Computed values

formula & symmetry & observed & functional & volume [Å³/atom] \\
\hline
InSbOS$_2$ & Pnma & - & r2SCAN+rVV10 & 21.6 \\
rock-salt CaTe & Fm-3m & volume 31.93 Å³/atom (diffraction) & r2SCANh & 32.5 \\
InGa$_2$AlSb$_4$ & P-42m & - & r2SCAN+rVV10 & 30.1 \\
Pb$_4$La$_2$O$_7$ & P-1 & volume 19.57 Å³/atom (293 K, diffraction) & HSE06 hybrid DFT & 21.0 \\